Computed values

| Formula | Space group | Case | Theory | Remark | Result | measured |
|---|---|---|---|---|---|---|
| ScB5N6 | P-62m, No. 189 | - | rev-vdW-DF2 | doubtful | hole mass (harmonic mean over directions) 2.412 m_e | - |
| ordered ZnTe0.75Se0.25 | Pm-3m, No. 221 | - | DFT-PBEsol | - | density of states within about 0.2 eV of the Fermi level 0.468 states/eV per atom | - |
| scandium oxide | R-3c, No. 167 | lattice fixed to that of In2O3 | DFT-PBEsol | - | static permittivity 34.9 | unstrained Sc2O3 (phase not stated): static permittivity 14 (single crystal, 298 K, 50 Hz to 50 kHz) |
| wurtzite SiGe | P63mc | - | HSEsol | - | calculated band gap 0.92 eV | Si0.5Ge0.5 (alloy, amorphous): optical gap 1.45 eV (film, hydrogenated a-Si,Ge:H, about 50 at.% Ge, glow discharge, Tauc plot) |
| PdPtBr4 | Pc | - | DFT-PBEsol | - | density 6.400 g/cm³; mean distance to the nearest neighbour 2.432 Å; lattice constant a 6.231 Å; lattice constant b 8.214 Å; lattice constant c 6.500 Å; β of the conventional cell 104.3 ° | - |
| Ba2NbSnO6 | Pmm2 | - | MACE-MPA-0 (machine-learned potential) | doubtful; without LO-TO splitting | top optical phonon 497 cm-1 | - |
| WMo3S4Se4 | Pm | -3% biaxial strain in the (001) plane, other dimensions held | PBE+D3(BJ) | - | hole mass (harmonic mean over directions) 1.036 m_e; energy relative to the unstrained cell 29.18 meV/atom; mean in-plane stress, positive in tension -8.709 GPa | - |
| germanium monosulfide | Fm-3m, No. 225 | lattice fixed to that of GeSe | DFT-PBEsol | doubtful: the gap is so narrow that the bands may be crossed or inverted | calculated smallest direct gap 0.035 eV | unstrained GeS (Pnma): smallest direct gap 1.6 eV (single crystal, room-temperature absorption) |
| GeSb2Se2Te2 | - | sheet | DFT-PBE | doubtful | ionization energy 4.60 eV | - |
| ordered W0.5Mo0.5O3 | P4mm, No. 99 | biaxially strained by -1% in the (001) plane | PET-MAD-S 1.6 (machine-learned potential) | - | volume 14.0 Å³/atom | - |
| In2GaAs3 | I-4m2 | +1.5% biaxial strain in the (001) plane | PBE+D3 | - | volume 27.8 Å³/atom | - |
| GeTi3O8 | P312, No. 149 | - | DFT-r2SCAN | doubtful | hole mass (harmonic mean over directions) 2.231 m_e | - |